Computed values

When LaCo2As2 (space group I4/mmm) is calculated with DFT-PBE, the net moment is 0.33 μB/atom. When LaCo2As2 (I4/mmm) is measured, the saturation moment per atom is 0.2 μB (single crystal, 2 K, magnetization against field). We ran LAK on KScSn2O6 (space group Pmm2) (remark: doubtful) and found that its hole mass (harmonic mean over directions) is 3.148 m_e.